- HfInTe2 (No. 164): r2SCAN+rVV10 abs. cross section per particle volume (small sphere in water, 400–700 nm) 17 μm²/μm³, abs. cross section per particle volume (small sphere in water, 700–1350 nm) 6.8 μm²/μm³
- Ga2GeTe4 (No. 82): r2SCAN+rVV10 (remark: elastically unstable) C16 1.5 GPa
- C20H12CuN2O4 (P21/c): r2SCAN+rVV10 distance between the nearest hydrogen and carbon atoms 1.08 angstrom, distance between the nearest carbon and oxygen atoms 1.24 angstrom, distance between the nearest nitrogen and carbon atoms 1.32 angstrom, shortest C–C bond length 1.37 angstrom, distance between the nearest copper and oxygen atoms 1.96 angstrom
- rock-salt neodymium monobismuthide: r2SCAN+rVV10 E_form -1.21 eV atom⁻¹; vs expt.: formation enthalpy -222.9 kJ/mol (give or take 0.022, at room temperature, by direct calorimetry)
- TaPuO6 (No. 12): r2SCAN+U occupation n_2p per O atom 4.5, barycentre of the filled part of the O 2p band referenced to the valence band edge Ev -2.25 eV
- Cu6YGe2 (No. 123): r2SCAN energy width ΔE of the hyperbolic window 0.00 eV, average imaginary part of the interband relative permittivity (800–2500 nm) 34
- Pd7MnP2 (No. 139): r2SCAN absorptive part of the interband relative permittivity at 0.5 eV 49, absorptive part of the interband relative permittivity at 0.75 eV 29, absorptive part of the interband relative permittivity at 1 eV 26, absorptive part of the interband relative permittivity at 1.25 eV 26, absorptive part of the interband relative permittivity at 1.5 eV 23, absorptive part of the interband relative permittivity at 2 eV 20
- cupric selenite (No. 12): r2SCAN+rVV10 hole DOS effective mass 10 m0, effective density of states in the valence band at 300 K 8.2e+20 cm⁻³, energy separation to the next valence band of the same spin 0.22 eV